Compound	Symmetry	System	experiment	Functional	Remark	top zone-centre optical mode [cm⁻¹]
Al2HfTi	P4/mmm	-	-	PET-MAD-S 1.6 (machine-learned potential)	without LO-TO splitting	313
Cu3PSSe3	Cm	-	-	PBEsol	without LO-TO splitting	400
delafossite CuInO2	R-3m	+0.5% uniaxial strain along [0001]	unstrained CuInO2 (3-layer polytype, R-3m): highest zone-centre phonon = 678 cm⁻¹ (powder, Raman)	PBEsol	without LO-TO splitting	655
Al4NP3	Amm2	-	-	PBEsol	without LO-TO splitting	559
half-Heusler GeNiZr	-	-	-	PBEsol	without LO-TO splitting	254
AgBaZn6	P4/mmm	-	-	PET-OMat-S (machine-learned potential)	without LO-TO splitting	169
Sn2Ge4SeTe5	P3m1	-	-	PBEsol	without LO-TO splitting	169
Na2BaSrBi2	P-4m2	-	-	PBEsol	without LO-TO splitting	155